Relaxed structures from a DFT study of Mn on In's site in InSb (F-43m)

They can include metastable forms and reference structures, such as a clean host or a free molecule. Learned potentials proposed many of the starting structures, and made any amorphous part.

A periodic cell (In26MnSb27, charge +2), relaxed in r2SCAN+rVV10 with forces of up to 0.23 eV/Å left:
54
Lattice="9.7811 0 -9.7811 0 9.7811 -9.7811 9.7811 9.7811 0" pbc="T T T"
Sb 11.214 11.204 -18.134
Sb 18.079 18.085 -18.078
Sb 14.668 14.646 -17.939
In 9.783 6.568 -16.331
In 12.996 9.831 -16.344
In 13.053 16.298 -16.289
In 16.328 19.554 -16.333
Sb 11.414 8.154 -14.671
Sb 8.147 11.397 -14.678
Sb 14.671 11.412 -14.672
Sb 11.402 14.647 -14.677
Sb 17.944 14.652 -14.668
Sb 14.67 17.937 -14.671
In 16.29 16.294 -13.054
In 9.789 3.239 -13.002
In 13.053 6.539 -13.043
In 3.234 9.774 -13.007
In 9.775 9.793 -13.04
In 16.346 9.83 -12.998
In 13.036 13.052 -13.034
In 9.793 16.349 -13.003
Sb 11.405 4.906 -11.408
Sb 8.134 8.135 -11.426
Sb 14.677 8.154 -11.408
Sb 4.889 11.403 -11.413
Sb 11.408 11.394 -11.409
Sb 8.154 14.662 -11.409
Sb 14.673 14.651 -11.402
Sb 11.274 18.083 -11.257
Sb 18.122 11.215 -11.215
In 6.558 3.239 -9.774
In 12.998 3.243 -9.786
In 3.234 6.564 -9.775
In 9.777 6.551 -9.784
In 16.336 6.566 -9.772
In 6.523 9.796 -9.787
In 13.038 9.795 -9.772
In 9.781 13.052 -9.779
Mn 9.777 19.51 -9.786
Sb 8.152 4.905 -8.158
Sb 8.155 11.394 -8.151
Sb 11.407 14.663 -8.152
Sb 11.422 8.129 -8.141
Sb 4.89 8.158 -8.147
Sb 14.671 11.399 -8.147
In 9.773 3.244 -6.562
In 3.258 3.284 -6.515
In 6.517 6.539 -6.511
In 9.789 9.791 -6.52
In 6.53 13.053 -6.523
Sb 4.89 4.893 -4.891
Sb 8.154 8.151 -4.885
Sb 11.414 11.394 -4.885
In 6.524 3.287 -3.264

A periodic cell (In26MnSb27, charge +2, net moment 4 μB), relaxed in r2SCAN+rVV10 with forces of up to 0.14 eV/Å left:
54
Lattice="9.7811 0 -9.7811 0 9.7811 -9.7811 9.7811 9.7811 0" pbc="T T T"
In 13.011 13.012 -19.541
Sb 11.312 11.278 -18.028
Sb 17.972 18.002 -17.971
Sb 14.665 14.647 -17.937
In 9.772 6.561 -16.3
In 13.026 9.839 -16.315
In 9.804 13.012 -16.326
In 13.044 16.3 -16.303
Sb 11.417 8.155 -14.669
Sb 8.147 11.414 -14.662
Sb 14.67 11.416 -14.672
Sb 11.41 14.649 -14.678
Sb 17.934 14.648 -14.666
Sb 14.672 17.908 -14.67
In 6.522 6.517 -13.037
In 13.04 6.538 -13.033
In 9.774 9.793 -13.038
In 16.311 9.832 -13.034
In 19.557 13.016 -13.016
In 13.036 13.057 -13.032
Sb 11.409 4.867 -11.405
Sb 8.148 8.133 -11.412
Sb 14.676 8.151 -11.413
Sb 4.895 11.411 -11.411
Sb 11.406 11.401 -11.407
Sb 14.677 14.649 -11.404
Sb 8.16 14.692 -11.403
Sb 11.368 18.004 -11.374
Sb 18.015 11.287 -11.329
In 6.55 3.235 -9.781
In 9.782 6.525 -9.781
In 3.255 6.565 -9.785
In 16.31 6.561 -9.761
In 6.523 9.793 -9.787
In 13.038 9.791 -9.78
In 9.779 13.062 -9.784
Mn 9.773 19.496 -9.787
Sb 8.16 4.868 -8.15
Sb 8.154 11.401 -8.156
Sb 11.4 14.686 -8.159
Sb 11.414 8.132 -8.149
Sb 4.891 8.156 -8.144
Sb 14.663 11.404 -8.148
In 6.52 0.018 -6.51
In 3.259 3.297 -6.524
In 6.527 6.538 -6.523
In 9.785 9.79 -6.526
In 6.527 13.056 -6.529
Sb 4.89 4.895 -4.89
Sb 8.148 8.151 -4.888
Sb 11.414 11.407 -4.902
In 3.267 0.019 -3.263
In 9.803 6.559 -3.258
In 6.526 3.3 -3.249

A periodic cell (In26MnSb27, net moment 4 μB), relaxed in r2SCAN+rVV10 with forces of up to 0.10 eV/Å left:
54
Lattice="9.7811 0 -9.7811 0 9.7811 -9.7811 9.7811 9.7811 0" pbc="T T T"
In 13.008 13.015 -19.53
In 16.311 16.326 -19.53
Sb 11.297 11.305 -18.048
Sb 17.979 17.975 -17.972
Sb 14.657 14.66 -17.934
In 9.757 6.545 -16.303
In 13.006 9.844 -16.337
In 9.818 13.016 -16.335
In 16.295 13.052 -16.296
Sb 11.42 8.155 -14.683
Sb 8.161 11.415 -14.669
Sb 14.669 11.405 -14.674
Sb 11.411 14.661 -14.685
Sb 17.931 14.663 -14.66
Sb 14.67 17.938 -14.672
In 6.517 6.53 -13.042
In 13.047 6.54 -13.038
In 9.787 9.778 -13.041
In 16.334 9.844 -13.009
In 19.533 13.024 -13.011
In 13.048 13.052 -13.046
In 9.816 16.326 -13.033
Sb 11.419 4.876 -11.418
Sb 8.156 8.143 -11.406
Sb 14.688 8.156 -11.414
Sb 4.894 11.414 -11.403
Sb 11.413 11.413 -11.413
Sb 8.157 14.691 -11.406
Sb 14.682 14.662 -11.409
Sb 11.37 17.977 -11.362
Sb 18.032 11.324 -11.309
In 3.256 6.546 -9.801
In 9.78 6.499 -9.781
In 6.521 9.778 -9.775
In 13.041 9.776 -9.785
In 16.33 13.022 -9.805
In 9.782 13.052 -9.78
Mn 9.766 19.48 -9.793
Sb 11.404 8.141 -8.156
Sb 14.668 11.41 -8.158
Sb 11.408 14.685 -8.152
Sb 8.144 4.874 -8.141
Sb 4.88 8.155 -8.142
Sb 8.149 11.413 -8.148
In 6.539 0.019 -6.533
In 3.256 3.279 -6.524
In 6.525 6.54 -6.514
In 13.045 6.528 -6.519
In 9.776 9.777 -6.519
Sb 4.892 4.89 -4.889
Sb 8.148 8.156 -4.872
Sb 11.402 11.413 -4.892
In 6.532 3.281 -3.251
In 3.246 0.02 -3.242

A periodic cell (In26MnSb27, charge -2, net moment 4 μB), relaxed in r2SCAN+rVV10 with forces of up to 0.17 eV/Å left:
54
Lattice="9.7811 0 -9.7811 0 9.7811 -9.7811 9.7811 9.7811 0" pbc="T T T"
In 13.018 13.013 -19.52
In 16.348 16.319 -19.505
Sb 11.326 11.331 -18.016
Sb 18.028 18.04 -18.037
Sb 14.664 14.67 -17.934
In 19.509 16.332 -16.352
In 13.011 9.828 -16.33
In 9.825 13.013 -16.323
In 16.288 13.047 -16.289
In 13.055 16.291 -16.287
In 16.337 19.515 -16.345
Sb 11.405 8.145 -14.697
Sb 8.146 11.406 -14.691
Sb 14.674 11.396 -14.668
Sb 11.409 14.672 -14.676
Sb 17.937 14.679 -14.671
Sb 14.672 17.951 -14.671
In 9.784 9.779 -13.052
In 13.052 13.047 -13.055
In 16.285 16.292 -13.056
In 13.045 6.542 -13.034
In 16.338 9.827 -13.004
In 6.524 13.029 -13.036
In 19.518 13.016 -13.02
In 9.834 16.322 -12.995
In 12.996 19.515 -13.007
Sb 11.417 4.878 -11.418
Sb 8.146 8.144 -11.415
Sb 14.703 8.148 -11.398
Sb 4.869 11.406 -11.416
Sb 11.418 11.41 -11.414
Sb 8.146 14.679 -11.415
Sb 14.673 14.676 -11.404
Sb 18.023 11.336 -11.321
Sb 11.31 18.037 -11.314
Mn 9.788 0.017 -9.776
In 9.784 6.509 -9.777
In 6.507 9.779 -9.778
In 13.059 9.782 -9.779
In 9.781 13.049 -9.781
In 16.327 13.015 -9.824
In 12.992 16.328 -9.832
Sb 4.864 8.144 -8.155
Sb 8.145 4.878 -8.143
Sb 11.417 8.149 -8.145
Sb 8.146 11.411 -8.145
Sb 14.692 11.417 -8.146
Sb 11.414 14.684 -8.147
In 6.527 6.541 -6.516
In 9.781 9.781 -6.506
In 13.036 13.035 -6.527
Sb 4.89 4.89 -4.89
Sb 8.162 8.149 -4.859
Sb 11.415 11.416 -4.872

A periodic cell (In26MnSb27, charge -4, net moment 2 μB), relaxed in r2SCAN+rVV10 with forces of up to 0.18 eV/Å left:
54
Lattice="9.7811 0 -9.7811 0 9.7811 -9.7811 9.7811 9.7811 0" pbc="T T T"
In 13.046 13.027 -19.503
In 16.384 16.341 -19.478
Sb 18.132 18.061 -18.114
Sb 11.371 11.388 -17.958
Sb 14.694 14.69 -17.915
In 19.49 16.335 -16.365
In 16.387 19.449 -16.389
In 13.007 9.795 -16.328
In 9.818 13.039 -16.301
In 16.283 13.021 -16.275
In 13.065 16.297 -16.273
Sb 11.399 8.131 -14.694
Sb 8.133 11.414 -14.708
Sb 14.675 11.359 -14.663
Sb 11.423 14.684 -14.653
Sb 17.928 14.682 -14.678
Sb 14.678 17.988 -14.669
In 9.772 9.782 -13.077
In 13.067 13.027 -13.056
In 16.281 16.298 -13.059
In 13.029 6.524 -13.035
In 16.337 9.788 -13.006
In 6.529 13.035 -13.03
In 19.52 13.021 -13.034
In 9.844 16.33 -12.983
In 12.963 19.45 -12.956
Sb 11.423 4.861 -11.404
Sb 14.704 8.124 -11.388
Sb 8.151 8.152 -11.417
Sb 4.856 11.412 -11.422
Sb 11.411 11.407 -11.421
Sb 17.998 11.35 -11.365
Sb 8.153 14.693 -11.408
Sb 14.663 14.688 -11.408
Sb 11.214 18.055 -11.247
In 12.957 16.345 -9.862
Mn 9.801 0.144 -9.768
In 9.773 6.495 -9.788
In 6.492 9.779 -9.79
In 13.058 9.781 -9.782
In 9.785 13.049 -9.779
In 16.309 13.004 -9.842
Sb 8.141 4.863 -8.152
Sb 4.852 8.144 -8.172
Sb 8.143 11.409 -8.15
Sb 11.413 8.139 -8.143
Sb 14.701 11.407 -8.138
Sb 11.413 14.693 -8.145
In 6.509 6.527 -6.55
In 9.776 9.782 -6.498
In 13.032 13.031 -6.527
Sb 4.895 4.893 -4.887
Sb 8.156 8.119 -4.872
Sb 11.426 11.406 -4.856

A periodic cell (In26MnSb27, charge -4, net moment 4 μB), relaxed in r2SCAN+rVV10:
54
Lattice="9.7811 0 -9.7811 0 9.7811 -9.7811 9.7811 9.7811 0" pbc="T T T"
In 13.046 13.029 -19.514
In 16.363 16.326 -19.507
Sb 18.145 18.012 -18.135
Sb 11.348 11.385 -17.987
Sb 14.686 14.698 -17.916
In 19.505 16.318 -16.363
In 16.406 19.413 -16.415
In 12.993 9.809 -16.347
In 9.826 13.037 -16.29
In 16.271 13.026 -16.292
In 13.068 16.316 -16.275
Sb 11.401 8.141 -14.696
Sb 8.13 11.401 -14.715
Sb 14.672 11.361 -14.673
Sb 11.433 14.701 -14.65
Sb 17.925 14.68 -14.676
Sb 14.674 18.016 -14.667
In 9.772 9.792 -13.067
In 13.057 13.026 -13.068
In 16.268 16.306 -13.079
In 13.047 6.544 -13.034
In 16.343 9.813 -13.004
In 6.521 13.014 -13.037
In 19.524 13.021 -13.038
In 9.828 16.325 -12.985
In 12.922 19.414 -12.937
Sb 11.429 4.877 -11.412
Sb 8.146 8.15 -11.414
Sb 14.713 8.151 -11.386
Sb 4.843 11.398 -11.431
Sb 11.418 11.416 -11.41
Sb 8.147 14.678 -11.413
Sb 14.673 14.684 -11.417
Sb 18.013 11.367 -11.345
Sb 11.189 18.022 -11.203
In 12.965 16.323 -9.856
Mn 9.781 0.125 -9.771
In 9.777 6.502 -9.783
In 6.49 9.79 -9.788
In 13.059 9.79 -9.779
In 16.311 13.013 -9.83
In 9.778 13.054 -9.781
Sb 4.852 8.14 -8.168
Sb 8.146 4.874 -8.136
Sb 11.419 8.154 -8.141
Sb 8.148 11.414 -8.145
Sb 14.724 11.401 -8.128
Sb 11.429 14.68 -8.135
In 6.517 6.543 -6.527
In 9.78 9.79 -6.503
In 13.041 13.009 -6.526
Sb 4.896 4.893 -4.885
Sb 8.168 8.147 -4.858
Sb 11.435 11.402 -4.844

A periodic cell (In26MnSb27, charge -3, net moment 3 μB), relaxed in r2SCAN+rVV10:
54
Lattice="9.7811 0 -9.7811 0 9.7811 -9.7811 9.7811 9.7811 0" pbc="T T T"
In 13.045 13.03 -19.515
In 16.36 16.32 -19.506
Sb 18.137 18.005 -18.134
Sb 11.35 11.38 -17.99
Sb 14.681 14.691 -17.917
In 19.505 16.314 -16.365
In 16.406 19.41 -16.414
In 13 9.812 -16.343
In 9.828 13.034 -16.294
In 16.278 13.03 -16.284
In 13.075 16.315 -16.265
Sb 11.393 8.139 -14.704
Sb 8.125 11.396 -14.722
Sb 14.672 11.36 -14.672
Sb 11.428 14.692 -14.655
Sb 17.922 14.686 -14.675
Sb 14.672 18.017 -14.668
In 9.777 9.799 -13.064
In 13.062 13.03 -13.061
In 16.267 16.312 -13.078
In 13.045 6.553 -13.03
In 16.348 9.819 -12.998
In 6.524 13.014 -13.037
In 19.522 13.026 -13.041
In 9.828 16.32 -12.986
In 12.921 19.411 -12.939
Sb 11.419 4.878 -11.415
Sb 8.141 8.152 -11.421
Sb 14.71 8.151 -11.387
Sb 4.836 11.395 -11.439
Sb 11.418 11.412 -11.411
Sb 8.144 14.671 -11.415
Sb 14.673 14.686 -11.419
Sb 18.013 11.372 -11.342
Sb 11.194 18.012 -11.209
In 12.966 16.317 -9.852
Mn 9.782 0.115 -9.773
In 9.784 6.519 -9.777
In 6.493 9.796 -9.786
In 13.065 9.796 -9.77
In 16.31 13.02 -9.829
In 9.782 13.052 -9.777
Sb 4.847 8.137 -8.176
Sb 8.146 4.876 -8.144
Sb 11.424 8.153 -8.135
Sb 8.145 11.41 -8.145
Sb 14.726 11.402 -8.128
Sb 11.428 14.672 -8.136
In 6.522 6.551 -6.528
In 9.785 9.794 -6.497
In 13.046 13.011 -6.521
Sb 4.893 4.897 -4.888
Sb 8.165 8.145 -4.86
Sb 11.435 11.403 -4.845

A periodic cell (In26MnSb27, charge -1, net moment 5 μB), relaxed in r2SCAN+rVV10:
54
Lattice="9.7811 0 -9.7811 0 9.7811 -9.7811 9.7811 9.7811 0" pbc="T T T"
In 13.002 13.008 -19.534
In 16.313 16.316 -19.521
Sb 11.298 11.322 -18.047
Sb 17.969 17.981 -17.968
Sb 14.654 14.656 -17.94
In 13.001 9.843 -16.342
In 9.812 13.01 -16.341
In 16.295 13.05 -16.293
In 13.044 16.296 -16.299
In 19.529 16.319 -16.312
In 16.318 19.546 -16.314
Sb 11.414 8.158 -14.69
Sb 8.151 11.418 -14.679
Sb 14.669 11.404 -14.674
Sb 11.404 14.658 -14.687
Sb 17.937 14.662 -14.658
Sb 14.671 17.933 -14.673
In 9.784 9.781 -13.05
In 13.049 6.546 -13.039
In 16.342 9.85 -13
In 19.538 13.02 -13.005
In 6.529 13.051 -13.034
In 13.05 13.05 -13.048
In 9.824 16.319 -13.027
In 16.301 16.3 -13.042
In 13.029 19.546 -13.026
Sb 11.421 4.893 -11.418
Sb 8.152 8.152 -11.41
Sb 14.696 8.162 -11.409
Sb 4.884 11.418 -11.413
Sb 11.415 11.413 -11.415
Sb 8.155 14.691 -11.408
Sb 14.685 14.662 -11.405
Sb 11.378 17.982 -11.371
Sb 18.032 11.347 -11.306
In 9.781 6.51 -9.78
In 6.511 9.782 -9.779
In 13.052 9.782 -9.78
In 9.782 13.048 -9.78
In 16.336 13.02 -9.8
In 13.032 16.318 -9.813
Mn 9.766 19.471 -9.794
Sb 11.409 8.151 -8.152
Sb 11.409 14.687 -8.152
Sb 8.145 4.894 -8.138
Sb 4.872 8.158 -8.148
Sb 8.147 11.413 -8.148
Sb 14.677 11.418 -8.148
In 3.256 3.268 -6.521
In 6.522 6.547 -6.512
In 9.781 9.782 -6.51
Sb 4.891 4.897 -4.889
Sb 8.153 8.162 -4.864
Sb 11.41 11.417 -4.881

A periodic cell (In26MnSb27, charge +1, net moment 3 μB), relaxed in r2SCAN+rVV10 with forces of up to 0.17 eV/Å left:
54
Lattice="9.7811 0 -9.7811 0 9.7811 -9.7811 9.7811 9.7811 0" pbc="T T T"
In 13.011 13.002 -19.543
Sb 11.298 11.274 -18.038
Sb 17.972 18.008 -17.965
Sb 14.662 14.653 -17.94
In 9.777 6.56 -16.293
In 13.022 9.837 -16.314
In 9.798 13.003 -16.323
In 13.039 16.291 -16.307
Sb 11.421 8.164 -14.663
Sb 8.149 11.418 -14.651
Sb 14.67 11.425 -14.671
Sb 11.407 14.654 -14.679
Sb 17.936 14.652 -14.664
Sb 14.671 17.906 -14.672
In 6.525 6.51 -13.033
In 13.049 6.534 -13.032
In 9.778 9.782 -13.028
In 16.316 9.831 -13.034
In 13.036 13.052 -13.031
Sb 11.413 4.871 -11.406
Sb 8.151 8.136 -11.408
Sb 14.68 8.162 -11.413
Sb 4.897 11.412 -11.408
Sb 11.407 11.412 -11.405
Sb 8.16 14.703 -11.401
Sb 14.679 14.653 -11.401
Sb 11.366 18.01 -11.383
Sb 18.029 11.284 -11.323
In 6.554 3.227 -9.777
In 9.783 6.511 -9.78
In 3.254 6.566 -9.789
In 16.31 6.561 -9.759
In 6.526 9.78 -9.782
In 13.036 9.78 -9.782
In 9.777 13.054 -9.784
Mn 9.771 19.479 -9.789
Sb 11.412 8.137 -8.153
Sb 8.152 11.411 -8.157
Sb 14.661 11.408 -8.151
Sb 11.397 14.698 -8.164
Sb 8.158 4.872 -8.148
Sb 4.887 8.164 -8.143
In 6.518 0.025 -6.503
In 3.257 3.3 -6.532
In 6.521 6.532 -6.523
In 9.78 9.78 -6.534
In 6.526 13.052 -6.529
Sb 4.891 4.895 -4.89
Sb 8.145 8.161 -4.894
Sb 11.412 11.411 -4.913
In 3.27 0.025 -3.272
In 9.797 6.556 -3.265
In 6.526 3.299 -3.242
In 9.786 13.011 -3.238

A periodic cell (In26MnSb27, charge +1, net moment 5 μB), relaxed in r2SCAN+rVV10:
54
Lattice="9.7811 0 -9.7811 0 9.7811 -9.7811 9.7811 9.7811 0" pbc="T T T"
In 13.002 13.015 -19.53
In 16.312 16.333 -19.525
Sb 11.3 11.299 -18.042
Sb 17.976 17.972 -17.963
Sb 14.659 14.648 -17.939
In 9.756 6.549 -16.3
In 13.007 9.85 -16.334
In 9.814 13.016 -16.337
In 16.297 13.059 -16.298
Sb 11.418 8.151 -14.681
Sb 8.152 11.411 -14.668
Sb 14.668 11.401 -14.674
Sb 11.407 14.648 -14.684
Sb 17.934 14.652 -14.66
Sb 14.671 17.92 -14.672
In 6.52 6.525 -13.039
In 13.045 6.55 -13.033
In 9.784 9.791 -13.042
In 16.333 9.852 -13.012
In 19.537 13.025 -13.01
In 13.048 13.06 -13.042
In 9.815 16.33 -13.037
Sb 11.418 4.872 -11.416
Sb 8.152 8.137 -11.408
Sb 14.691 8.153 -11.411
Sb 4.888 11.408 -11.41
Sb 11.411 11.407 -11.408
Sb 8.154 14.687 -11.408
Sb 14.682 14.653 -11.403
Sb 11.372 17.972 -11.371
Sb 18.03 11.321 -11.316
In 9.782 6.514 -9.78
In 3.254 6.553 -9.807
In 6.516 9.79 -9.778
In 13.047 9.791 -9.781
In 16.338 13.023 -9.805
In 9.781 13.067 -9.779
Mn 9.766 19.479 -9.794
Sb 11.41 8.137 -8.153
Sb 8.151 11.406 -8.152
Sb 14.675 11.406 -8.151
Sb 11.41 14.685 -8.151
Sb 8.147 4.872 -8.141
Sb 4.877 8.152 -8.144
In 6.534 0.01 -6.526
In 3.26 3.288 -6.527
In 6.525 6.549 -6.52
In 13.043 6.524 -6.521
In 9.78 9.791 -6.518
Sb 4.891 4.893 -4.889
Sb 8.149 8.152 -4.876
Sb 11.41 11.411 -4.893
In 3.249 0.011 -3.252
In 6.525 3.289 -3.25

A periodic cell (In63MnSb64, charge -1, net moment 5 μB), relaxed in r2SCAN+rVV10:
128
Lattice="-13.0415 0 13.0415 0 13.0415 13.0415 -13.0415 13.0415 0" pbc="T T T"
In -6.516 6.517 0
In -6.515 3.258 3.256
In -9.789 6.534 3.254
Sb -4.891 4.895 4.892
Sb -8.152 8.158 4.889
Sb -11.414 11.414 4.869
Sb -14.673 14.672 4.873
In -6.521 -0.001 6.521
In -9.788 3.259 6.528
In -3.254 3.258 6.514
In -13.043 6.517 6.527
In -6.521 6.53 6.521
In -9.788 9.796 6.512
In -13.043 13.041 6.504
Sb -11.409 8.156 8.148
Sb -14.671 11.413 8.146
Sb -17.932 14.676 8.15
Sb -11.414 14.67 8.147
Sb -8.15 4.895 8.15
Sb -4.888 8.158 8.153
Sb -8.149 11.414 8.151
Sb -14.674 17.935 8.152
In -6.527 3.259 9.787
In -9.784 6.522 9.785
In -13.044 9.782 9.78
In -6.51 9.796 9.79
In -16.304 13.041 9.779
In -9.779 13.047 9.78
In -13.039 16.305 9.779
In -16.293 19.576 9.789
Sb -11.409 4.881 11.409
Sb -14.67 8.148 11.413
Sb -8.148 8.156 11.41
Sb -17.936 11.413 11.411
Sb -11.409 11.413 11.411
Sb -4.869 11.415 11.415
Sb -21.208 14.673 11.408
Sb -14.672 14.674 11.41
Sb -8.147 14.671 11.415
Sb -17.93 17.935 11.408
Sb -11.412 17.936 11.413
Sb -14.669 21.212 11.413
In -13.041 6.507 13.042
In -6.528 6.515 13.043
In -16.303 9.782 13.04
In -9.779 9.782 13.045
In -19.579 13.041 13.04
In -13.041 13.044 13.042
In -6.504 13.042 13.044
In -16.303 16.304 13.044
In -9.779 16.305 13.041
In -13.042 19.577 13.042
Mn -13.052 26.042 13.032
In -22.858 16.269 13.072
In -16.284 22.84 13.082
Sb -24.534 14.595 14.589
Sb -14.619 24.504 14.617
Sb -14.673 4.881 14.674
Sb -11.412 8.149 14.67
Sb -17.934 8.155 14.674
Sb -21.213 11.414 14.669
Sb -14.672 11.413 14.673
Sb -8.146 11.414 14.672
Sb -17.936 14.67 14.668
Sb -11.409 14.674 14.674
Sb -4.875 14.673 14.675
Sb -21.202 17.922 14.664
Sb -14.669 17.935 14.67
Sb -8.152 17.935 14.675
Sb -17.937 21.186 14.671
Sb -11.414 21.211 14.669
In -16.297 6.522 16.3
In -19.571 9.796 16.296
In -13.038 9.782 16.304
In -16.303 13.047 16.304
In -9.779 13.041 16.305
In -22.858 13.085 16.266
In -26.05 16.269 16.266
In -19.568 16.301 16.3
In -13.043 16.305 16.305
In -22.824 19.555 16.3
In -16.305 19.562 16.305
In -19.56 22.82 16.305
In -13.082 22.841 16.282
In -16.28 26.048 16.28
Sb -14.672 8.156 17.936
Sb -17.931 11.414 17.935
Sb -11.411 11.414 17.937
Sb -21.198 14.668 17.926
Sb -14.667 14.67 17.936
Sb -8.151 14.676 17.934
Sb -24.459 17.922 17.922
Sb -17.933 17.926 17.931
Sb -11.409 17.936 17.931
Sb -21.194 21.188 17.93
Sb -14.67 21.187 17.936
Sb -17.931 24.456 17.931
In -13.039 6.515 19.556
In -16.293 9.796 19.574
In -19.563 13.049 19.562
In -13.04 13.042 19.58
In -22.824 16.302 19.557
In -16.301 16.302 19.567
In -19.563 19.558 19.562
In -22.82 22.82 19.564
In -16.305 22.82 19.56
Sb -14.667 11.415 21.215
Sb -17.928 14.669 21.197
Sb -11.409 14.673 21.21
Sb -21.192 17.925 21.192
Sb -14.667 17.924 21.2
Sb -24.454 21.187 21.188
Sb -17.93 21.188 21.194
Sb -21.193 24.456 21.193
In -19.558 16.303 22.824
In -22.819 19.562 22.82
In -16.301 19.556 22.824
In -26.041 22.841 22.842
In -19.565 22.82 22.82
In -22.844 26.048 22.845
In -16.27 13.086 22.855
In -13.073 16.275 22.854
Sb -14.599 14.606 24.525
Sb -17.925 17.925 24.46
Sb -21.189 21.187 24.455
Sb -24.506 24.506 24.507
In -22.842 22.841 26.044
In -16.271 16.274 26.053

A periodic cell (In26MnSb27, net moment 4 μB), relaxed in HSE06:
54
Lattice="9.7811 0 -9.7811 0 9.7811 -9.7811 9.7811 9.7811 0" pbc="T T T"
In 13.01 13.02 -19.532
In 16.308 16.32 -19.532
Sb 11.324 11.331 -18.02
Sb 17.959 17.953 -17.953
Sb 14.658 14.659 -17.936
In 13.01 9.838 -16.333
In 9.814 13.021 -16.333
In 16.295 13.05 -16.296
In 19.539 16.321 -16.301
Sb 11.419 8.153 -14.684
Sb 8.159 11.415 -14.672
Sb 14.668 11.401 -14.674
Sb 11.408 14.659 -14.684
Sb 17.932 14.662 -14.662
Sb 14.67 17.936 -14.672
In 6.519 6.529 -13.04
In 13.045 6.54 -13.038
In 9.787 9.78 -13.045
In 16.329 9.841 -13.013
In 13.048 13.05 -13.047
In 19.534 13.029 -13.013
In 9.814 16.321 -13.036
Sb 11.419 4.878 -11.418
Sb 8.156 8.146 -11.406
Sb 14.688 8.155 -11.414
Sb 4.891 11.415 -11.404
Sb 11.412 11.412 -11.412
Sb 8.155 14.686 -11.408
Sb 14.681 14.662 -11.408
Sb 11.39 17.955 -11.382
Sb 18.008 11.347 -11.334
In 3.258 6.541 -9.8
In 9.781 6.503 -9.78
In 6.518 9.78 -9.775
In 13.045 9.78 -9.785
In 16.329 13.027 -9.805
In 9.783 13.053 -9.779
Mn 9.769 19.49 -9.791
Sb 11.405 8.145 -8.156
Sb 14.672 11.413 -8.156
Sb 8.145 4.878 -8.142
Sb 4.88 8.154 -8.142
Sb 8.15 11.412 -8.149
Sb 11.41 14.683 -8.15
In 6.536 0.015 -6.532
In 3.257 3.276 -6.522
In 6.524 6.54 -6.516
In 13.043 6.527 -6.52
In 9.777 9.78 -6.515
Sb 4.892 4.892 -4.888
Sb 8.148 8.155 -4.872
Sb 11.404 11.415 -4.888
In 6.53 3.278 -3.253
In 3.248 0.016 -3.244

A periodic cell (In26MnSb27, charge -1, net moment 5 μB), relaxed in HSE06:
54
Lattice="9.7811 0 -9.7811 0 9.7811 -9.7811 9.7811 9.7811 0" pbc="T T T"
In 13.006 13.011 -19.536
In 16.31 16.314 -19.522
Sb 11.323 11.346 -18.022
Sb 17.954 17.965 -17.953
Sb 14.656 14.656 -17.942
In 13.005 9.838 -16.338
In 9.81 13.012 -16.337
In 16.294 13.047 -16.294
In 13.043 16.294 -16.3
In 19.528 16.317 -16.309
In 16.315 19.543 -16.312
Sb 11.414 8.158 -14.69
Sb 8.148 11.419 -14.68
Sb 14.669 11.4 -14.674
Sb 11.402 14.658 -14.685
Sb 17.94 14.662 -14.661
Sb 14.67 17.932 -14.672
In 9.783 9.782 -13.052
In 13.046 6.545 -13.038
In 16.336 9.843 -13.005
In 13.05 13.047 -13.049
In 19.538 13.021 -13.008
In 6.529 13.052 -13.035
In 9.823 16.316 -13.031
In 16.301 16.297 -13.042
In 13.032 19.543 -13.028
Sb 11.42 4.892 -11.417
Sb 8.152 8.153 -11.41
Sb 14.693 8.16 -11.41
Sb 4.884 11.419 -11.415
Sb 11.413 11.413 -11.412
Sb 8.155 14.692 -11.408
Sb 14.682 14.661 -11.403
Sb 11.393 17.965 -11.385
Sb 18.01 11.365 -11.329
In 9.782 6.51 -9.78
In 6.51 9.782 -9.779
In 13.053 9.783 -9.779
In 16.332 13.021 -9.8
In 9.782 13.05 -9.78
In 13.035 16.316 -9.812
Mn 9.769 19.48 -9.792
Sb 11.411 8.153 -8.151
Sb 11.409 14.69 -8.151
Sb 8.145 4.892 -8.14
Sb 4.873 8.158 -8.147
Sb 8.149 11.413 -8.149
Sb 14.678 11.419 -8.145
In 3.256 3.271 -6.521
In 6.524 6.545 -6.515
In 9.781 9.783 -6.508
Sb 4.892 4.902 -4.888
Sb 8.152 8.161 -4.866
Sb 11.414 11.419 -4.88

A periodic cell (In26MnSb27, charge +2), relaxed in HSE06:
54
Lattice="9.7811 0 -9.7811 0 9.7811 -9.7811 9.7811 9.7811 0" pbc="T T T"
In 16.327 16.342 -19.543
Sb 11.256 11.259 -18.088
Sb 18.045 18.049 -18.044
Sb 14.665 14.641 -17.948
In 9.771 6.56 -16.325
In 12.997 9.838 -16.346
In 16.305 13.064 -16.3
In 13.049 16.299 -16.293
In 16.325 19.56 -16.325
Sb 11.411 8.149 -14.679
Sb 8.142 11.41 -14.677
Sb 14.67 11.396 -14.673
Sb 11.395 14.642 -14.679
Sb 17.951 14.647 -14.665
Sb 14.672 17.93 -14.671
In 9.77 9.804 -13.051
In 9.778 3.228 -12.994
In 13.042 6.548 -13.038
In 3.24 9.779 -13.015
In 16.343 9.839 -12.998
In 13.04 13.064 -13.039
In 9.803 16.343 -13.013
In 16.295 16.295 -13.049
Sb 11.412 4.89 -11.413
Sb 8.14 8.129 -11.421
Sb 14.681 8.147 -11.409
Sb 4.889 11.412 -11.419
Sb 11.407 11.387 -11.409
Sb 14.676 14.645 -11.393
Sb 8.156 14.67 -11.409
Sb 18.079 11.269 -11.261
Sb 11.304 18.048 -11.294
In 6.566 3.228 -9.781
In 12.99 3.227 -9.773
In 9.779 6.542 -9.783
In 3.239 6.559 -9.787
In 6.514 9.805 -9.791
In 13.048 9.803 -9.77
In 9.782 13.065 -9.779
Mn 9.774 19.503 -9.788
Sb 8.155 11.387 -8.152
Sb 11.409 14.669 -8.15
Sb 8.15 4.89 -8.148
Sb 11.418 8.125 -8.143
Sb 4.885 8.151 -8.149
Sb 14.673 11.408 -8.141
In 9.79 3.226 -6.572
In 3.261 3.281 -6.517
In 6.525 6.548 -6.518
In 9.792 9.802 -6.51
Sb 4.89 4.897 -4.89
Sb 8.154 8.146 -4.877
Sb 11.42 11.407 -4.884
In 6.522 3.287 -3.26
